Calculations on Cd<sub>7</sub>SSe<sub>2</sub>Te<sub>4</sub> (Cm) with SevenNet-0 (machine-learned potential) yield a Voigt–Reuss–Hill shear modulus of 10.15 GPa, a Hill-averaged Young's modulus of 27.84 GPa, a Poisson's ratio (Voigt–Reuss–Hill average) of 0.371, a polycrystalline longitudinal elastic wave velocity v<sub>l</sub> of 3.043 km/s, a speed of sound (shear waves, polycrystal) of 1.376 km/s and a Debye temperature from elastic wave velocities of 144.2 K.
With DFT (PBEsol), we obtain for VSnS<sub>4</sub> (Cmmm) (at 3 GPa) a first-shell Sn bond distance (max.) of 2.542 angstrom and a volume change of -3.143 %.
With DFT (PBEsol), we obtain for Hf2CN (R-3m) (-2% biaxial strain in the (0001) plane) an a-axis lattice constant of 3.154 angstrom, a c lattice constant of 15.96 angstrom, a calculated density of 13.87 g/cm³, an average nearest-neighbor distance ⟨d<sub>NN</sub>⟩ of 2.250 angstrom, a shortest center-to-vertex distance in the N coordination polyhedron of 2.266 angstrom and a first-shell N bond distance (max.) of 2.266 angstrom.
Calculations on zinc aluminate spinel (Fd-3m) with DFT (PBEsol) yield an atomic volume of 9.5 Å3/atom. When it is measured, the volume is 9.44 Å³/atom (diffraction).
With rVV10, we obtain for Ca2Bi2Te5 (P-3m1) an atomic volume of 36.3 Å3/atom.
Calculations on NaCl-type cerium monocarbide with SevenNet-l3i5 (machine-learned potential) (remark: without LO-TO splitting) yield a highest Γ-point phonon frequency of 292 1/cm.
With DFT (PBE), we obtain for MgZnO<sub>2</sub> (R3m) (remark: doubtful) a directional harmonic mean hole mass ⟨1/m<sub>h</sub>*⟩⁻¹ of 0.737 m_e.
Calculations on AlGa<sub>2</sub>P<sub>3</sub> (I-4m2) (+3% biaxial strain in the (001) plane, other dimensions held) with mBJ yield a directional harmonic mean hole mass ⟨1/m<sub>h</sub>*⟩⁻¹ of 0.345 m_e.
Calculations on Cr<sub>3</sub>Te (Fm-3m) with PET-OMat-S (machine-learned potential) yield an incompressibility of 136 GPa.
With DFT (PBEsol), we obtain for GeSiO<sub>4</sub> (Cmmm) (+3% uniaxial strain along [100], other dimensions held) an electron effective mass of 0.31 m_e.
Calculations on MgCuPCl (Pmm2) with DFT (PBE) yield a calculated density of 2.818 g/cm³, an average nearest-neighbor distance ⟨d<sub>NN</sub>⟩ of 2.330 angstrom, an a-axis lattice constant of 3.482 angstrom, a cell parameter along the b axis of 4.301 angstrom, a c lattice constant of 6.071 angstrom and an average nearest-neighbor distance at the 4-coordinate Cl site of 2.600 angstrom.
Calculations on hexagonal lanthanum oxide with DFT (PBE) (remark: without LO-TO splitting) yield a highest Γ-point phonon frequency of 427 1/cm. When it is measured, the highest zone-centre phonon is 408 cm⁻¹ (single crystal, Raman spectroscopy).
With DFT (PBE), we obtain for zinc-blende iron mononitride (remark: doubtful) a calculated density of 6.114 g/cm³, an average nearest-neighbor distance ⟨d<sub>NN</sub>⟩ of 1.833 angstrom, an a-axis lattice constant of 4.234 angstrom and an average nearest-neighbor distance at the 4-coordinate Fe site of 1.833 angstrom. As measured, it has a = 4.33 Å (γ″, zincblende).
Calculations on Cd<sub>2</sub>SeTe (P3m1) with PET-OMat-S (machine-learned potential) yield a formation enthalpy of -0.53 eV atom⁻¹.
Calculations on AlTaO4 (Cmmm) with HSE06 hybrid DFT yield a computed E<sub>g</sub>^dir of 3.399 eV.
With DFT (PBEsol), we obtain for Mg<sub>3</sub>Cd<sub>2</sub>O<sub>5</sub> (I4/mmm) (+2.4% biaxial strain in the (100) plane, other dimensions held) an E<sub>strain</sub> of 12.84 meV/atom and an average in-plane stress (tensile positive) of 7.586 GPa.